DFT results

According to DFT (PBEsol), spinel Y₂CdSe₄ has a volume per atom of 28.0 Å³/atom. According to PET-MAD-S 1.6 (machine-learned potential), Ti₆NbN₇ [R3̄m] (-2.25% uniaxial strain along [0001], other dimensions held) has a strain energy per atom of 6.265 meV atom⁻¹ and a uniaxial normal stress (compression negative) of -9.388 GPa. At the DFT (r2SCAN) level, Ti₄Cr₂Ag₃O₁₃ [C2/m] shows a highest spin magnetic moment among all atomic sites of 2.620 μ_B. At the CHGNet 0.3.0 (machine-learned potential) level, K₄ZrCO₆ [Imm2] (remark: without LO-TO splitting) shows a highest Γ-point phonon frequency of 1367 cm-1. At the DFT (PBEsol) level, YAl2N3 [P21/m] shows a volume per atom of 10.6 Å³/atom. When unstrained NaFeO2 (Pna21) is measured, the volume is 13.60 Å³/atom (diffraction). According to SevenNet-l3i5 (machine-learned potential), NaFeO2 [C2/m] (+2.4% biaxial strain in the (100) plane) has a volume per atom of 11.3 Å³/atom. According to PBE+U, LuGdRu₂C₄ [Pmma] has a volume per atom of 13.6 Å³/atom. According to PW91, Sc₂InGaN₄ [Pmm2] has a calculated direct gap E_g,dir of 1.722 eV.